Computed values

TaTiPb$_{2}$O$_{6}$ (P4/mmm), uniaxial [100] strain of -0.5%
functional: DFT (PBE)
remark: doubtful
largest spin moment on one atom: 0.464 μB

Pt$_{2}$Ti$_{2}$GeSi (Pmn2$_{1}$)
functional: vdW-DF-C09
remark: doubtful: the average over energy may be far from the value at the Fermi level itself, and can even change the other way
density of states within about 0.4 eV of the Fermi level: 0.469 states/eV per atom

B1 MgO
functional: DFT (PBE)
calculated band gap: 4.49 eV
experimental value: band gap = 7.77 eV (reflectance)

Zn$_{2}$STe (P3m1), (11-20)-plane biaxial strain: -0.75%
functional: PET-OMat-S (machine-learned potential)
energy relative to the unstrained cell: 0.793 meV/atom
mean in-plane stress, positive in tension: -0.680 GPa

GeSSe (C2/m)
functional: DFT-LDA
density of states within about 0.2 eV of the Fermi level: 0.145 states/eV per atom

Al$_{8}$P$_{7}$Sb (Cm)
functional: DFT (PBE)
volume: 21.9 Å³ per atom

AlInAsSb (R3m), (0001)-plane biaxial strain: -1.2%
functional: PET-OMAD-S (machine-learned potential)
volume: 28.1 Å³ per atom

SbNbSe$_{4}$, free-standing 2D crystal, both in-plane lattice constants changed by +1.5%
functional: DFT (PBE)
mean distance to the nearest neighbour: 2.646 Å
height between the outermost atoms: 3.082 Å
shortest distance from Nb to its first shell of neighbours: 2.590 Å
longest distance from Nb to its first shell of neighbours: 2.649 Å

HgCd$_{5}$S$_{5}$Se (P31m)
functional: PET-OMat-S (machine-learned potential)
volume: 26.9 Å³ per atom

Pb$_{2}$SrBaO$_{6}$ (P4/mmm)
functional: MACE-MPA-0 (machine-learned potential)
bulk modulus: 106 GPa

MnFePd3Ni3 (Pmm2)
functional: revPBE
magnetic moment: 1.21 μB per atom

ZnSnCd$_{2}$O$_{4}$ (Pmm2)
functional: PBE+D3(BJ)
lattice constant a: 3.560 Å
lattice constant b: 7.441 Å
lattice constant c: 4.714 Å
density: 6.288 g/cm³
mean distance to the nearest neighbour: 2.068 Å
shortest distance from Cd to its first shell of neighbours: 2.158 Å